First-principles data

We ran HSE06 on rhombohedral Mg₄HgSe₅ (R3m) and found that its calculated least direct gap is 1.68 eV, its density is 4.26 g/cm³ and its energy above competing phases is 10 meV/atom.
When the (101) surface of TaRhGe (Pnma) is calculated with r²SCAN, the work function is 4.36 eV.
When SrMn2As2 (I4/mmm) is calculated with r2SCANh, the largest atomic moment is 4.12 μB and the magnetisation is 0.00 T. In experiments on SrMn2As2 (trigonal CaAl2Si2-type, P-3m1), the ordered moment is 3.6 μB (for Mn, neutron diffraction).
We ran r²SCAN on triclinic K₁₀Co₄O₉ (P1) and found that its volume is 18.9 Å³ per atom.
When the (001) surface of LaCo9Si4 (I4/mcm) is calculated with r²SCAN, the surface energy is 2.21 J/m².
When orthorhombic Co₂CuGe₂ (Pmma) is calculated with r²SCAN, the density is 8.63 g/cm³, the energy above competing phases is 24 meV/atom, the cohesive energy is 4.27 eV/atom and the states at Fermi level is 0.41 per eV per atom.
We ran r²SCAN on enargite-type Cu₃PS₄ and found that its volume is 17.1 Å³ per atom. Experiment gives it a volume of 17.52 Å³/atom (diffraction).
We ran r²SCAN on tetragonal Cs₃Te₂₂ (I4/m) and found that its volume is 39.2 Å³ per atom.
We ran r²SCAN on the (01-12) surface of Sc2V4O9 (P-3c1) and found that its ionization energy is 3.62 eV.
We ran AMSET (on r2SCAN's bands) on orthorhombic BaLu₂O₄ (Pnma) and found that its mobility of electrons in the cell is 53.1 cm²/(V s) and its mobility of holes in the cell is 4.7 cm²/(V s).
We ran r2SCAN+rVV10 on white P (P-1) and found that its volume is 26.1 Å³ per atom. Experiment gives it a volume of 26.47 Å³/atom (158 K, diffraction).
When a (01-12)-oriented surface of rhombohedral ZnSn(BO₃)₂ (R-3) is calculated with r²SCAN, the surface energy is 1.01 J/m².
We ran r²SCAN on a (10-11)-oriented surface of trigonal Mg₂ZnP₂ (P3m1) and found that its surface energy is 0.60 J/m².
We ran r²SCAN on the (112) surface of Os2Si3 (P-4c2) and found that its surface energy is 2.26 J/m².
We ran r2SCAN+rVV10 on tetragonal Ca₈As₅Br (I-4) and found that its volume is 25.4 Å³ per atom.
When tetragonal Cu₂InBS₄ (I-4) is calculated with AFQMC on the volume (with the RPA's size correction), the bulk modulus by AFQMC is 97.4 GPa, the volume by AFQMC is 17.42 Å³ per atom and the correction by AFQMC to the volume is -0.2 %.
We ran derived from DFT (r2SCAN) on tetragonal Ag₂GaAlS₄ (I-4) and found that its band gap of the r2SCAN run from which G0W0 starts is 2.03 eV.
We ran r²SCAN on tetragonal ZrTi₂Bi (P4₂/mmc) and found that its largest atomic moment is 0.91 μB, its magnetisation is 0.00 T, its size of the spin polarisation at Fermi level is 0.00 % and its lead of parallel spins over the best other order is -10 meV per magnetic atom.
We ran r²SCAN on orthorhombic Sc₅As₄Te (Immm) and found that its volume is 21.5 Å³ per atom.
We ran r²SCAN on cubic Ti₆PtZn (Pm-3) and found that its calculated band gap is 0.00 eV.
We ran r²SCAN on C14 HfAl₂ (P6₃/mmc) and found that its magnetic moment is 0.00 μB per atom.
When cubic Sc₃HgN (Pm-3m) is calculated with r²SCAN, the density is 6.70 g/cm³, the energy above competing phases is -106 meV/atom, the cohesive energy is 4.71 eV/atom and the states at Fermi level is 0.16 per eV per atom.
When Ti3TlBi5 (P6/mmm) is calculated with r2SCAN+rVV10 (remark: the crystal is unstable), the energy given off on taking up F2 is 9.73 eV per molecule.
We ran r2SCAN+U on LiNi2GaO4 (Cmmm) and found that its largest atomic moment is 1.66 μB, its magnetisation is 0.00 T and its lead of parallel spins over the best other order is -119 meV per magnetic atom.